Simulation summary

At the r2SCAN+rVV10 level, CdGaSbTe (Pmn2<sub>1</sub>) shows a shear modulus of 22 GPa and an E of 57 GPa.
At the DFT-r2SCAN level, Pr<sub>2</sub>C<sub>2</sub>H (C2/c) shows a shear modulus of 29 GPa and an E of 75 GPa.
According to DFT-r2SCAN, SSi (Cmcm) has a shear modulus of 16 GPa and an E of 40 GPa.
According to r2SCAN+U, Cd<sub>2</sub>CuO<sub>8</sub>P<sub>2</sub> (P-1) has a shear modulus of 30 GPa and an E of 79 GPa.
At the DFT-r2SCAN level, Ag<sub>5</sub>Mg<sub>5</sub>Sr<sub>2</sub> (Pmmm) shows a shear modulus of 22 GPa and an E of 56 GPa.
According to DFT-r2SCAN, Mn6Rh6Ga3Ge (R-3m) has a shear modulus of 58 GPa and an E of 154 GPa.
According to r2SCAN+rVV10, AsInTeZn (Pmn2<sub>1</sub>) has a shear modulus of 26 GPa and an E of 69 GPa.
At the DFT-r2SCAN level, tetragonal O<sub>4</sub>PrV (I4<sub>1</sub>/amd) shows a shear modulus of 40 GPa and an E of 109 GPa.
At the DFT-r2SCAN level, Bi<sub>2</sub>Hf<sub>4</sub>Ni (I4/mcm) shows a shear modulus of 45 GPa and an E of 115 GPa.
According to DFT-r2SCAN, Li3RuO4 (P2/c) has a shear modulus of 65 GPa and an E of 160 GPa.
At the DFT-r2SCAN level, InPrPt (P-62m) shows a shear modulus of 34 GPa and an E of 91 GPa.
According to r2SCAN+rVV10, AlFe<sub>2</sub>Nd (Pmma) has a shear modulus of 48 GPa and an E of 121 GPa.
According to DFT-r2SCAN, Bi<sub>2</sub>MnO<sub>6</sub>Sc (C2/c) has a shear modulus of 61 GPa and an E of 152 GPa.
According to DFT-r2SCAN, La12Ni6Zn (Im-3) has a shear modulus of 13 GPa and an E of 35 GPa.
At the r2SCAN+rVV10 level, ordered Ga<sub>0.5</sub>Al<sub>0.5</sub>Sb (I-42d) shows a shear modulus of 33 GPa and an E of 84 GPa.
According to DFT-r2SCAN, Ag<sub>3</sub>P<sub>11</sub> (Cm) has a shear modulus of 36 GPa and an E of 90 GPa.
According to DFT-PBEsol, A15 V3Si (Pm-3n) has a shear modulus of 50 GPa and an E of 140 GPa. In the lab, it shows a Young's modulus of 213 GPa (ultrasonic).
According to DFT-r2SCAN, ordered Hf<sub>0.125</sub>Zr<sub>0.875</sub> (Immm) has a shear modulus of 47 GPa and an E of 120 GPa.
At the DFT-r2SCAN level, Mn<sub>3</sub>Sn<sub>2</sub> (Pnma) shows a shear modulus of 54 GPa and an E of 127 GPa.
According to DFT-r2SCAN, NSn<sub>3</sub>Zr<sub>5</sub> (P6<sub>3</sub>/mcm) has a shear modulus of 75 GPa and an E of 188 GPa.
At the r2SCAN+rVV10 level, Ba2CdSe3 (Pnma) shows a shear modulus of 22 GPa and an E of 57 GPa.
According to DFT-r2SCAN, Ge<sub>2</sub>Ni<sub>3</sub>Sr (P6<sub>3</sub>/mmc) has a shear modulus of 39 GPa and an E of 104 GPa.
According to DFT-r2SCAN, Ni3Cu4 (I4/mmm) has a shear modulus of 73 GPa and an E of 194 GPa.
At the r2SCAN+rVV10 level, CaGeTe<sub>2</sub> (R-3m) shows a shear modulus of 31 GPa and an E of 77 GPa.
According to DFT-r2SCAN, GeSe<sub>3</sub>Tl<sub>2</sub> (P-1) has a shear modulus of 7 GPa and an E of 18 GPa.
According to DFT-r2SCAN, Cu<sub>3</sub>Sn (P6<sub>3</sub>/mmc) has a shear modulus of 45 GPa and an E of 119 GPa. As measured, Cu3Sn (Pmmn) has a shear modulus of 41.69 GPa (293 K, from Young's modulus and Poisson's ratio measured in compression). As measured, Cu3Sn (ε, orthorhombic, Cmcm) has a Young's modulus of 133.49 GPa.
At the DFT-r2SCAN level, MgZn2Sb2 (P-3m1) shows a shear modulus of 18 GPa and an E of 48 GPa.
According to DFT-r2SCAN, AuGaLi<sub>2</sub> (F-43m) has a shear modulus of 33 GPa and an E of 85 GPa.
At the DFT-r2SCAN level, K2Zn3SiAs4 (C222) shows a shear modulus of 16 GPa and an E of 41 GPa.
According to DFT-r2SCAN, GaPtSr<sub>2</sub> (R3m) has a shear modulus of 7 GPa and an E of 20 GPa.
According to DFT-r2SCAN, Ta3Mo5 (Immm) has a shear modulus of 110 GPa and an E of 289 GPa.
At the DFT-r2SCAN level, wadeite-type O<sub>9</sub>Rb<sub>2</sub>Si<sub>3</sub>Ti shows a shear modulus of 56 GPa and an E of 135 GPa.